| formula | symmetry | system | experimental value | method | result |
|---|---|---|---|---|---|
| Al1 B2 Sb3 | Imm2 | - | - | PBEsol | lowest optical phonon at the zone centre (negative if imaginary) 54.14 cm⁻¹ |
| Al2 Lu1 O6 Y1 | I-42m | external pressure of 20 GPa | - | r2SCAN | lowest optical phonon at the zone centre (negative if imaginary) -173.9 cm⁻¹ |
| W2MoSi6 | C2/m | +1.2% uniaxial strain along [001] | - | PBE | longest distance from W to its first shell of neighbours 2.637 Å; mean transverse strain -0.224 % |
| C1 N1 Ru1 Ti1 | R3m | - | - | PBEsol | lowest optical phonon at the zone centre (negative if imaginary) 140.1 cm⁻¹ |
| GaAlO3 | Cm | - | - | PBEsol | volume 10.0 Å³/atom |
| α-cuprous aluminum tetrachloride | - | - | optical gap 4.3 eV (powder, diffuse reflectance edge) | PBE | calculated smallest direct gap 2.821 eV |
| Pd1 Pt2 | P-3m1 | - | - | revPBE | volume 15.7 Å³/atom |
| ordered CdS0.875Se0.125 | P3m1 | uniaxially strained by +4.5% along [1-100] | - | HSE06+D3(BJ) | calculated band gap 1.72 eV |